Formula  Symmetry  experimental value  Functional  Result
beta-cristobalite SiO2  I-42d, no. 122  SiO2 (P42/mnm): optical gap 8.75 eV (single crystal, 290 K, optical absorption threshold)  sX-LDA  computed smallest direct gap 7.387 eV
FePt  P4/nmm, no. 129  FePt (P4/mmm): saturation moment per atom 1.7 μB (magnetization)  LDA (VWN)  net magnetic moment 1.49 μB per atom
Sr2PtCuAs2  P-6m2  -  r2SCAN  density 6.993 g/cm³; mean distance to the nearest neighbour 2.736 Å; lattice constant a 4.248 Å; lattice constant c 8.871 Å; mean distance from the Pt site to its 3 nearest neighbours 2.452 Å
Ta2O5  C2/m, no. 12  -  r2SCAN  lattice constant a 8.446 Å; lattice constant b 6.765 Å; lattice constant c 5.603 Å; mean distance to the nearest neighbour 1.867 Å; β of the conventional cell 130.0 °; shortest distance from O to its first shell of neighbours 1.841 Å